How well do first-principles methods describe C16H8Br4I3S12 (P-1)?

### Volume
| source | value | notes |
|---|---|---|
| r2SCAN+rVV10 | 17.59 Å³/atom | calculated |
| lab | 18.14 Å³/atom | 293 K, diffraction |